We ran TPSS on SrCaNH [R3m] and found that its volume is 17.9 Å³ per atom.

When TaVPd10 [C2/m] is calculated with PBEsol, the volume is 14.6 Å³ per atom.

When SnBaNa<sub>2</sub>Br<sub>6</sub> [R3] is calculated with r2SCAN, the volume is 34.4 Å³ per atom.

When Mo2IrAl9 [P312] is calculated with r2SCAN, the volume is 14.9 Å³ per atom.

When Sr<sub>3</sub>Ba<sub>3</sub>P<sub>3</sub>ICl<sub>2</sub> [Cm] is calculated with r2SCAN, the volume is 34.6 Å³ per atom.

When Ti4N [Cmmm] is calculated with HSE06, the volume is 14.4 Å³ per atom.

When CaSr<sub>2</sub>O<sub>3</sub> [P-3m1] (under biaxial strain of -0.5% in the (0001) plane) is calculated with PBEsol, the volume is 15.7 Å³ per atom.

We ran HISS on BaCdIn3 [I-4m2] (-2% uniaxial strain along [100]) and found that its volume is 28.9 Å³ per atom.

We ran SevenNet-l3i5 (machine-learned potential) on zinc-blende aluminum nitride (under biaxial strain of -1% in the (001) plane) and found that its volume is 10.6 Å³ per atom. Experiment gives unstrained AlN (P63mc) a volume of 10.43 Å³/atom (diffraction).

When Au2Ga2S3Se [R3m] is calculated with rVV10, the volume is 24.8 Å³ per atom.

When ScY<sub>2</sub>Li<sub>3</sub>S<sub>3</sub>Te<sub>3</sub> [P31m] is calculated with MS2, the volume is 25.5 Å³ per atom.

We ran r2SCAN+rVV10 on Ga<sub>2</sub>AsSb [P3m1] (pressurized to 6 GPa) and found that its volume is 23.5 Å³ per atom.

When C11b PdTi<sub>2</sub> is calculated with PBEsol, the volume is 15.5 Å³ per atom. Experimentally, it has a volume of 16.00 Å³/atom (diffraction).

We ran HISS+SOC on La4Cr4SeS [C2/m] (remark: not the ground state; doubtful) and found that its volume is 23.9 Å³ per atom.

When CuRh<sub>2</sub>Ta [P4/mmm] is calculated with r2SCAN, the volume is 14.0 Å³ per atom.

We ran HSE06 on Ga<sub>6</sub>NPSb<sub>4</sub> [Pmm2] and found that its volume is 23.8 Å³ per atom.

We ran LDA on Zr<sub>3</sub>O [R-3c] and found that its volume is 17.1 Å³ per atom. In experiments on it, the volume is 17.83 Å³/atom (diffraction).

When MoNi2 [P6/mmm] is calculated with r2SCAN+rVV10, the volume is 11.9 Å³ per atom.

When Sn<sub>2</sub>InCu<sub>6</sub>Rh<sub>3</sub> [C2/m] is calculated with MACE-MPA-0 (machine-learned potential), the volume is 14.6 Å³ per atom.

We ran PBEsol on YHfCu2 [P4/mmm] and found that its volume is 18.2 Å³ per atom.

We ran r2SCAN+SOC on ZrHfY<sub>4</sub>N<sub>6</sub> [C2/m] (under biaxial strain of -2.4% in the (001) plane) and found that its volume is 13.0 Å³ per atom.

We ran PBEsol on PtV<sub>3</sub>N [Pm-3m] and found that its volume is 11.8 Å³ per atom.

We ran r2SCAN on LiRbBr<sub>2</sub> [Immm] (uniaxial strain ε = -1.5% along [100]) and found that its volume is 31.3 Å³ per atom. As measured, unstrained LiRbBr2 (Cmcm) has a volume of 31.56 Å³/atom (diffraction).

We ran r2SCAN+D3(BJ) on AsSeCl [P3m1] and found that its volume is 23.9 Å³ per atom.